DFT results

At the DD-RSH-CAM level, Pt_Zn in ZnO (zinc oxide) (1 in 18) shows a theoretical largest gap near EF of 2.808 eV, a theoretical E_LUMO − E_HOMO of 2.808 eV, a total spin moment ms of the cell of 2 μ_B and a largest on-site spin moment of 1.401 μ_B. Experimentally, undoped ZnO (P63mc) has a band gap of 3.44 eV.

According to DD-r²SCANH, Pb substituting for Al in BaAl2O4 in P6322 (25% Pb) (remark: doubtful) has a theoretical largest gap near EF of 2.722 eV. In experiments on undoped BaAl2O4 (P63), the band gap is 5.8 eV (approximate).

At the mTASK level, Te_Cl in monoclinic PdSe6Cl2 in P21/c (25% Te) shows a theoretical largest gap near EF of 0.243 eV and a theoretical E_LUMO − E_HOMO of 0.000 eV.

According to HSE06, rhombohedral La2CoNiO6 (lanthanum cobalt nickel oxide) in R-3 (remark: doubtful) has a theoretical largest gap near EF of 2.221 eV.

At the LDA level, tetragonal CdTlF2Cl in P4mm shows a theoretical largest gap near EF of 2.113 eV and a theoretical E_LUMO − E_HOMO of 2.113 eV.

At the HSE06 level, Mg_La^0 in rhombohedral MgLa2VO6 (magnesium lanthanum vanadium oxide) in R-3 (30-atom cell) (remark: doubtful) shows a theoretical largest gap near EF of 1.988 eV.

According to HSE06, S_As (site 3 of 3) in triclinic Ga8P5As3 in P1 (1 in 6) has a theoretical largest gap near EF of 1.881 eV and a theoretical E_LUMO − E_HOMO of 0.000 eV.

According to HSE06+D3(BJ), P_Se in rhombohedral Sb2S2Se in R-3m (1 in 7) has a theoretical largest gap near EF of 0.842 eV and a theoretical E_LUMO − E_HOMO of 0.000 eV. In experiments on Sb2S2Se (alloy, Pnma), the band gap is 1.42 eV (film, optical transmission).

According to PBEsol, Sb_Hg in monoclinic MgHgZnS3 (magnesium mercury zinc sulfide) in C2 (1 in 5) (remark: doubtful: it relaxed to a cell whose proportions differ from the given one's by over 8%) has a theoretical largest gap near EF of 1.058 eV and a theoretical E_LUMO − E_HOMO of 0.000 eV.

According to HSE06, Zn_Ta in trirutile-type Ta2NiO6 (1 in 8) (remark: doubtful) has a theoretical largest gap near EF of 0.602 eV.

At the N12 level, tetragonal BaLiOH in P4/nmm shows a theoretical largest gap near EF of 2.451 eV and a theoretical E_LUMO − E_HOMO of 2.451 eV.

According to WC, Ta substituting for Zr (site 2 of 2) in HfZr3O8 in I-42m (1 in 12) has a theoretical largest gap near EF of 3.748 eV and a theoretical E_LUMO − E_HOMO of 0.000 eV.

According to HSE06, orthorhombic Al3GaAs3Sb in Amm2 has a theoretical largest gap near EF of 0.913 eV and a theoretical E_LUMO − E_HOMO of 0.913 eV.

At the r2SCAN level, Cd_Y in y-Y2Si2O7 (1 in 8) shows a theoretical largest gap near EF of 5.242 eV and a theoretical E_LUMO − E_HOMO of 0.024 eV.

According to DD-RSH-CAM, tetragonal K4GaBr5 (potassium gallium bromide) in I4 has a theoretical largest gap near EF of 5.827 eV and a theoretical E_LUMO − E_HOMO of 5.827 eV.

At the RS-DDH level, monoclinic AgGeAsO5 in C2/c shows a theoretical largest gap near EF of 3.050 eV and a theoretical E_LUMO − E_HOMO of 3.050 eV.

At the HSEsol level, Ir_Ag in chalcopyrite AlAgS2 (1 in 10) shows a theoretical largest gap near EF of 1.704 eV and a theoretical E_LUMO − E_HOMO of 1.704 eV. Experimentally, undoped AlAgS2 (I-42d) has a band gap of 3.13 eV (single crystal, room-temperature gap).

According to HISS, K_i^0 in triclinic TiKPSe5 in P-1 (32-atom cell) has a theoretical largest gap near EF of 2.023 eV, a theoretical E_LUMO − E_HOMO of 2.023 eV, a total spin moment ms of the cell of 1 μ_B and a largest on-site spin moment of 0.589 μ_B.

According to HSE06, S_Sb in a sheet of SbSeO (1 in 10) (remark: doubtful: the cell isn't fully relaxed) has a theoretical largest gap near EF of 1.713 eV, a theoretical E_LUMO − E_HOMO of 1.713 eV, a total spin moment ms of the cell of 1 μ_B and a largest on-site spin moment of 0.351 μ_B.

According to HSE06, Cr_Si in akimotoite (MgSiO3) in R-3 (1 in 8) (remark: doubtful) has a theoretical largest gap near EF of 2.663 eV. Experimentally, undoped MgSiO3 (enstatite, Pbca) has a band gap of 8.8 eV (300 K, normal-incidence specular reflectance).

At the HSE06 level, Sb_Ge (site 1 of 4) in monoclinic Sn3Ge4Se2Te5 in Cm (6.25% Sb) shows a theoretical largest gap near EF of 0.212 eV and a theoretical E_LUMO − E_HOMO of 0.000 eV.

At the LDA level, B_Si (site 3 of 7) in monoclinic Ge5Si7 in Pm (1 in 14) shows a theoretical largest gap near EF of 0.281 eV and a theoretical E_LUMO − E_HOMO of 0.000 eV.

At the WC level, V_Al^0 (site 2 of 3) in monoclinic Al3InP2As2 in Pm (32-atom cell) shows a theoretical largest gap near EF of 0.669 eV and a theoretical E_LUMO − E_HOMO of 0.000 eV.

At the LC-ωPBE level, tetragonal TiMg2O4 shows a theoretical largest gap near EF of 10.64 eV and a theoretical E_LUMO − E_HOMO of 10.64 eV.